tetragonal Ba<sub>2</sub>InPO<sub>6</sub> (P4/mmm, #123) | DFT-PBE | mean atomic volume: 13.8 Å³/atom
rhombohedral AgBiSe2 (R-3m) | PET-MAD-S 1.6 (machine-learned potential) | mean atomic volume: 24.9 Å³/atom; vs measured: volume 24.77 Å³/atom (diffraction)
cubic MnPb (P2<sub>1</sub>3, #198) | PET-OMat-S (machine-learned potential) | mean atomic volume: 21.4 Å³/atom
monoclinic Al<sub>4</sub>P<sub>3</sub>As (Cm, #8) | RPBE | mean atomic volume: 22.1 Å³/atom